Q: What does r2SCAN give for CdO<sub>6</sub>Sc<sub>2</sub>Si [R3]?
A: The volume is 11 Å^3/atom.

Task: estimate the r2SCAN result for calcium bismuth indium sulfide (Ca<sub>2</sub>BiInS<sub>5</sub>) [Cmc2<sub>1</sub>] (at 4 GPa).
Answer: volume 22 Å^3/atom

Q: What does r2SCAN give for indium aluminum antimonide (In<sub>6</sub>AlSb<sub>7</sub>) [R3]?
A: The volume is 34 Å^3/atom.

Task: estimate the r2SCAN result for AsIn<sub>3</sub>PSb [Pm] (-2% biaxial strain in the (001) plane).
Answer: volume 29 Å^3/atom

Task: estimate the MACE-MPA-0 (machine-learned potential) result for lanthanum lutetium copper oxide (LaLuCu<sub>2</sub>O<sub>6</sub>) [R32].
Answer: volume 11 Å^3/atom

In the lab, unstrained Fe2Zr (Fd-3m) shows a volume of 14.83 Å³/atom (diffraction).
Task: estimate the SevenNet-0 (machine-learned potential) result for C15 Fe<sub>2</sub>Zr [Fd-3m] (-0.5% biaxial strain in the (001) plane).
Answer: volume 15 Å^3/atom

Q: What does SevenNet-l3i5 (machine-learned potential) give for magnesium scandium oxide (Mg<sub>2</sub>Sc<sub>2</sub>O<sub>5</sub>) [P6<sub>3</sub>/mmc]?
A: The volume is 13 Å^3/atom.

Q: What does r²SCAN+rVV10 give for PtS<sub>3</sub>SnTe [P3m1]?
A: The volume is 23 Å^3/atom.

Q: What does rVV10 give for nickel germanide (Ni<sub>7</sub>Ge) [P-6m2] (+3.6% biaxial strain in the (0001) plane)?
A: The volume is 12 Å^3/atom.

Experimentally, WS2 (R3m) has a volume of 17.74 Å³/atom (diffraction).
Q: What does GFN1-xTB (tight binding) give for rhombohedral tungsten disulphide (remark: doubtful: it relaxed to a cell whose proportions differ from the given one's by over 8%)?
A: The volume is 17 Å^3/atom.

Q: What does PBEsol give for indium aluminum arsenide (In<sub>4</sub>AlAs<sub>5</sub>) [Cm] (-0.75% biaxial strain in the (100) plane)?
A: The volume is 27 Å^3/atom.

Q: What does SevenNet-l3i5 (machine-learned potential) give for PSc<sub>5</sub>Se<sub>4</sub> [I4/m] (at 8 GPa)?
A: The volume is 19 Å^3/atom.

Q: What does PET-MAD-S 1.6 (machine-learned potential) give for vanadium selenide (V<sub>3</sub>Se) [I-42m]?
A: The volume is 14 Å^3/atom.

Q: What does LDA give for CrIr2 [C2/m]?
A: The volume is 13 Å^3/atom.

Task: estimate the r2SCAN result for intermetallic Ti<sub>2</sub>Mo<sub>5</sub> [C2/m].
Answer: volume 16 Å^3/atom

Task: estimate the HSE06 result for FNb<sub>2</sub>O<sub>7</sub>Sb [Cmmm] (-3% biaxial strain in the (001) plane).
Answer: volume 11 Å^3/atom

Task: estimate the SevenNet-l3i5 (machine-learned potential) result for copper cadmium germanium selenide [P1].
Answer: volume 24 Å^3/atom

When unstrained ZnSe (P63mc) is measured, the volume is 22.39 Å³/atom (diffraction).
Q: What does HSE06 give for wurtzite zinc(II) selenide (-2.25% uniaxial strain along [1-100])?
A: The volume is 23 Å^3/atom.

Task: estimate the PBEsol result for intermetallic BaMgAg<sub>2</sub>Al [I-4m2] (+0.5% uniaxial strain along [110]).
Answer: volume 24 Å^3/atom

Task: estimate the N12 result for MgCeNi2P2 [P-3m1] (remark: doubtful: it relaxed to a cell whose proportions differ from the given one's by over 8%).
Answer: volume 15 Å^3/atom

Q: What does PBEsol give for Mg<sub>2</sub>S<sub>3</sub>SeZn<sub>2</sub> [R3m]?
A: The volume is 22 Å^3/atom.

Q: What does PBEsol give for C<sub>2</sub>NSi<sub>3</sub>W<sub>6</sub> [P2]?
A: The volume is 13 Å^3/atom.

Task: estimate the PET-OMAD-S (machine-learned potential) result for indium scandium zinc oxide (InScZnO<sub>4</sub>) [R3m] (+1% biaxial strain in the (0001) plane).
Answer: volume 13 Å^3/atom

Task: estimate the r2SCAN result for BaCa<sub>2</sub>CdInZn<sub>2</sub> [R3m].
Answer: volume 30 Å^3/atom